rhombohedral LaAlO3 by vdW-DF3-opt2 -> isotropic shear modulus 95.4 GPa, isotropic Young's modulus 245 GPa, isotropic Poisson's ratio 0.287, elastic constant C11 325 GPa, elastic constant C12 144 GPa, elastic constant C13 99.8 GPa [experimental value: C11 337 GPa (Brillouin scattering and ultrasound), C12 151 GPa (Brillouin scattering and ultrasound), C13 93 GPa (Brillouin scattering and ultrasound)]
Ba(N3)2 [P2_1/m, #11] by DFT-LDA -> volume 14.9 Å³ per atom
zinc blende BP by vdW-DF2 -> volume 12.2 Å³ per atom [experimental value: volume 11.68 Å³/atom (diffraction)]
tetragonal TlSe [I4/mcm] by r2SCAN+rVV10 -> longitudinal speed of sound 2.48 km/s, transverse speed of sound 1.36 km/s, Debye temperature 147 K [experimental value: Debye temperature 180 K (tetragonal)]
CdCl2-type NiI2 by GGA-PBEsol -> volume 27.5 Å³ per atom
CeRhIn5 [P4/mmm, #123] by r2SCAN+rVV10 -> elastic constant C33 138 GPa, elastic constant C44 47.4 GPa, elastic constant C66 41.4 GPa [experimental value: C33 141.4 GPa (tetragonal HoCoGa5 type, single crystal, 300 K, resonant ultrasound spectroscopy), C44 43.4 GPa (tetragonal HoCoGa5 type, single crystal, 300 K, resonant ultrasound spectroscopy), C66 41.8 GPa (tetragonal HoCoGa5 type, single crystal, 300 K, resonant ultrasound spectroscopy)]
alpha-Fe2O3 by PBE+U (remark: in its own antiferromagnetic order) -> net moment 0.00 μB per atom [experimental value: saturation moment per atom 0.002 μB (α (hematite), in a saturating field, along perpendicular to [111], weak ferromagnetic moment of canted antiferromagnet)]
alpha-Fe by GGA-PBEsol -> net moment 2.10 μB per atom [experimental value: saturation moment per atom 2.22 μB (from saturation magnetisation)]
galena (PbS) by r2SCAN+rVV10, corrected for spin-orbit coupling -> energy of formation -0.55 eV per atom [experimental value: formation enthalpy -100 kJ/mol (298 K)]
bcc V by vdW-DF2 -> volume 14.1 Å³ per atom [experimental value: volume 13.88 Å³/atom (diffraction)]
Heusler Mn2VGa [Fm-3m, #225] by r2SCAN+rVV10 -> net moment 1.10 μB per atom [experimental value: saturation moment per atom 0.415 μB (L2_1)]
rock salt SrSe by GGA-PBE -> theoretical least direct gap 2.82 eV [experimental value: smallest direct gap 4.47 eV (NaCl structure, 2 K, at X)]